Computed values

Pd₇Ti (Fm3̄m) ((001)-plane biaxial strain: -1.5%) was studied in HSE06, where its calculated VBM–CBM gap equals 0.00 eV.
Within HSE06, double perovskite GeLa₂MgO₆ is found to have a calculated VBM–CBM gap of 6.11 eV.
AlB2 (P6/mmm) was studied in HSE12, where its calculated VBM–CBM gap equals 0.00 eV.
MgSnS2 (P3m1) was studied in BEEF-vdW, where its calculated VBM–CBM gap equals 1.74 eV.
BaMgOPo (P6₃mc) was studied in HSE06, where its calculated VBM–CBM gap equals 2.53 eV.
Experimentally, CuS2Sb (Pnma) has an optical gap of 1.4 eV (taken as an indirect edge, at an unstated temperature, by diffuse reflectance, on a powder). chalcostibite CuS₂Sb was studied in sX-LDA, where its calculated VBM–CBM gap equals 1.47 eV.
B1 CTi (+2% [111] uniaxial strain) was studied in LDA, where its calculated VBM–CBM gap equals 0.00 eV.
Within DD-r2SCANH, BSe (Fmm2) is found to have a calculated VBM–CBM gap of 2.97 eV.
Within LDA, SnGe (P-6m2) (-0.75% uniaxial strain along [0001]) is found to have a calculated VBM–CBM gap of 0.00 eV.
Ag₂Cu₂In₂TiZr (P4̄m2) (cell parameters taken from ZrTiPd₂Cu₂In₂) was studied in HSE06, where its calculated VBM–CBM gap equals 0.00 eV.
Within r2SCAN, hexagonal Pd2Ge (P-62m) (+3% biaxial strain in the (0001) plane) is found to have a calculated VBM–CBM gap of 0.00 eV.
ClCs₄I₄Tl (I4) (+0.8% [100] uniaxial strain) was studied in HSE06, where its calculated VBM–CBM gap equals 4.66 eV.
AgGaO₈Se₂ (C2/m) ((001)-plane biaxial strain: -2%) was studied in WC, where its calculated VBM–CBM gap equals 1.47 eV.
Within DD-RSH-CAM+SOC, Zn2HfO4 (C2/m) (+0.5% biaxial strain in the (010) plane) is found to have a calculated VBM–CBM gap of 6.12 eV.
Within WC, YPdAuAg (F222) is found to have a calculated VBM–CBM gap of 0.00 eV.
Experimentally, unstrained SiC (phase not stated) has a band gap of 3.2 eV. SiC (P42/mnm) (-3% uniaxial strain along [100]) was studied in HSE06, where its calculated VBM–CBM gap equals 2.98 eV.
F₆ScTl (R3̄) (+1.2% [0001] uniaxial strain) was studied in WC, where its calculated VBM–CBM gap equals 4.20 eV.
Within PBEsol, Ag₂Cd₂ClI₅ (Cm) is found to have a calculated VBM–CBM gap of 1.58 eV.
Within r2SCAN+D3(BJ), CaCl₂Cs₂I₂ (I4/mmm) is found to have a calculated VBM–CBM gap of 4.94 eV.
Within HSE06, AgCaLaY (P4mm) is found to have a calculated VBM–CBM gap of 0.00 eV.
When HInO2 (phase not stated) is measured, the band gap is 3.7 eV. Within r2SCAN, HInO2 (R3m) is found to have a calculated VBM–CBM gap of 2.76 eV.
Cd₂MgS₂Se₂Zn (Pm) was studied in RS-DDH, where its calculated VBM–CBM gap equals 2.44 eV.
AlAs₃GaIn (Cm) was studied in vdW-DF-cx, where its calculated VBM–CBM gap equals 0.59 eV.
F₆KLiZr (P312) was studied in r2SCAN+D3(BJ)-ATM, where its calculated VBM–CBM gap equals 7.87 eV.
AgAs₂BaCu (I4̄m2) was studied in r2SCAN, where its calculated VBM–CBM gap equals 0.00 eV.
BrHSTl₂ (P2₁/m) was studied in RS-DDH, where its calculated VBM–CBM gap equals 2.70 eV.
Ba2AlNbO6 (Fm-3m) (on the lattice of Ba2AlBiO6) was studied in HSE06, where its calculated VBM–CBM gap equals 4.50 eV.
In experiments on Cu2GeS3 (Cc), the band gap is 1.59 eV (exciton photoluminescence). Cu₂GeS₃ (Cmc2₁) was studied in MGGAC, where its calculated VBM–CBM gap equals 1.07 eV.
IrPt₁₀Rh (C2/m) was studied in HISS, where its calculated VBM–CBM gap equals 0.00 eV.
CoBi2O6 (P-31m) (+2.4% uniaxial strain along [0001]) was studied in r2SCAN+rVV10, where its calculated VBM–CBM gap equals 0.00 eV.
Cl₆HgNa₂Pb (R3) was studied in HSE06, where its calculated VBM–CBM gap equals 3.34 eV.
CsLiGeF6 (P312) (+3% biaxial strain in the (0001) plane, other dimensions held) was studied in HISS, where its calculated VBM–CBM gap equals 9.56 eV.